First-principles data

CaMg₂SnCl₈ (calcium magnesium tin chloride) (space group P2/m, No. 10) | r2SCAN+rVV10 | cell volume per atom: 24.8 Å³ per atom
EuPaAs₂ (europium protactinium arsenide) (space group R3̄m, No. 166) | r2SCAN+rVV10 | cell volume per atom: 26.1 Å³ per atom
Y₈Pt₃Se₄S (space group R3̄m, No. 166) | r²SCAN | cell volume per atom: 24.2 Å³ per atom
Fe₂Ge (iron germanide) (space group I4/mmm, No. 139) | r²SCAN | cell volume per atom: 12.7 Å³ per atom
LaRe4GeSi (space group Amm2) | r²SCAN | cell volume per atom: 17.8 Å³ per atom
Rb₂YbCuCl₆ (rubidium ytterbium copper chloride) (space group Fm3̄m, No. 225) | r2SCAN+rVV10 | cell volume per atom: 26.1 Å³ per atom
intermetallic MgHf₃Co₄ (space group R3̄m, No. 166) | r²SCAN | cell volume per atom: 15.2 Å³ per atom
C₂₄H₃₂FeN₈O₄ (space group P1̄, No. 2) | r2SCAN+rVV10 | cell volume per atom: 9.5 Å³ per atom
intermetallic WMnRuAl (space group F4̄3m, No. 216) | r²SCAN | cell volume per atom: 13.3 Å³ per atom
BaNpS3 (space group Pnma) | r2SCAN+rVV10 | cell volume per atom: 27.7 Å³ per atom
intermetallic VCoPt₂ (space group P4/mmm, No. 123) | r²SCAN | cell volume per atom: 13.8 Å³ per atom
SrCa₂SnSe₄ (strontium calcium tin selenide) (space group P2/m, No. 10) | r2SCAN+rVV10 | cell volume per atom: 27.4 Å³ per atom
Ca₂Mn₂C₃ (calcium manganese carbide) (space group C2/m, No. 12) | r²SCAN | cell volume per atom: 13.2 Å³ per atom
intermetallic Hf₃Zr₄Ti (space group Pmm2, No. 25) | r²SCAN | cell volume per atom: 22.3 Å³ per atom
LaBiO₂Br₂ (space group P4mm, No. 99) | r2SCAN+rVV10 | cell volume per atom: 20.9 Å³ per atom
intermetallic Ta₅Pt₃ (space group Cmmm, No. 65) | r²SCAN | cell volume per atom: 16.7 Å³ per atom
Rb₃BiPu₃Se₈ (rubidium bismuth plutonium selenide) (space group C2/m, No. 12) | r2SCAN+rVV10 | cell volume per atom: 33.2 Å³ per atom
Sr₃Ga₃Si₂ (strontium gallium silicide) (space group Cmcm, No. 63) | r²SCAN | cell volume per atom: 25.6 Å³ per atom
LuNi₄B (lutetium nickel boride) (space group P6/mmm, No. 191) | r²SCAN | cell volume per atom: 11.8 Å³ per atom
Fr₂DyAgF₆ (francium dysprosium silver fluoride) (space group Fm3̄m, No. 225) | r²SCAN | cell volume per atom: 20.1 Å³ per atom
intermetallic TaFeIrPt (space group Pmmm, No. 47) | r²SCAN | cell volume per atom: 14.6 Å³ per atom
intermetallic MnRu₅Al₄ (space group P4/mmm, No. 123) | r²SCAN | cell volume per atom: 13.3 Å³ per atom
LaAuSi₂ (lanthanum gold silicide) (space group Cmcm, No. 63) | r²SCAN | cell volume per atom: 20.4 Å³ per atom
intermetallic Ba₂Pt₃AgBi₄ (space group P4̄m2, No. 115) | r2SCAN+rVV10 | cell volume per atom: 26.5 Å³ per atom
C₄H₆CuN₆S₂ (space group P2₁/c, No. 14) | r2SCAN+rVV10 | cell volume per atom: 10.8 Å³ per atom; vs experiment: volume 11.22 Å³/atom (150 K, diffraction)
La₂Te (lanthanum telluride) (space group I4/mmm, No. 139) | r2SCAN+rVV10 | cell volume per atom: 31.8 Å³ per atom
intermetallic Fe₄Ni₅Rh₄ (space group I4/m, No. 87) | r²SCAN | cell volume per atom: 12.2 Å³ per atom
intermetallic PdPt₅Zn₂ (space group Pbam, No. 55) | r²SCAN | cell volume per atom: 14.7 Å³ per atom
Y₄SbPTe₂ (space group P2/m, No. 10) | r2SCAN+rVV10 | cell volume per atom: 27.6 Å³ per atom
MgRh₂PdC (magnesium rhodium palladium carbide) (space group P4/mmm, No. 123) | r²SCAN | cell volume per atom: 13.4 Å³ per atom
SrMnAsO₆ (space group P312, No. 149) | r2SCAN+U | cell volume per atom: 12.6 Å³ per atom
LaMgAg2 (space group Amm2) | r²SCAN | cell volume per atom: 24.8 Å³ per atom